First-principles data

| Compound | Symmetry | System | Theory | Remark | Result | measured |
|---|---|---|---|---|---|---|
| orthorhombic TiVGe4 | F222, no. 22 | -0.8% equibiaxial strain in (001) | LDA | - | DOS near EF (about ±0.2 eV) 0.391 states/eV per atom; mean in-plane stress (negative in compression) -2.073 GPa | - |
| hexagonal TaNbP2 | P-6m2, no. 187 | - | r2SCAN | - | bulk modulus K 201 GPa | - |
| cubic CuRh2Se4 | Fd-3m, no. 227 | - | CHGNet 0.3.0 (machine-learned potential) | - | average volume per atom 20 A^3/atom | - |
| orthorhombic SrNi2C2 | Fddd, no. 70 | - | PBE | - | magnetization M 0.0 μB per atom | - |
| lead(II) oxide | - | nanosheet | PBE | - | computed band gap Eg 2.6 eV | - |
| trigonal Sn4Ge7Si | P3m1, no. 156 | -0.8% equibiaxial strain in (0001) | LDA | - | average volume per atom 25 A^3/atom | - |
| cubic neodymium monosulfide | Fm-3m, no. 225 | under uniaxial strain of -1.2% in the [001] direction | PBEsol | - | computed band gap Eg 0.0 eV | unstrained NdS (NaCl type, Fm-3m): band gap = 0 eV (a metal, no gap) |
| orthorhombic Hf3TiB4 | Cmmm, no. 65 | - | MACE-MPA-0 (machine-learned potential) | without LO-TO splitting | highest-frequency Γ mode without LO–TO splitting 501 1/cm | - |
| cubic potassium hexabromoselenate | Fm-3m, no. 225 | - | LDA | - | average volume per atom 29 A^3/atom | volume = 30.91 Å³/atom (diffraction) |
| kesterite Cu2ZnSnSe4 | I-4 | - | PBE+D3(BJ) | - | average volume per atom 23 A^3/atom | Cu2ZnSnSe4 (I-42m): volume = 22.93 Å³/atom (diffraction) |
| TiWAs2 | Imm2 | - | PET-OMat-S (machine-learned potential) | - | Hill shear modulus 89.22 GPa; Young's modulus E in the Hill approximation 224.5 GPa | - |
| Co3SeSn2Te | R3m | -3% biaxial strain in the (10-10) plane | PET-OMat-S (machine-learned potential) | - | average volume per atom 17 A^3/atom | - |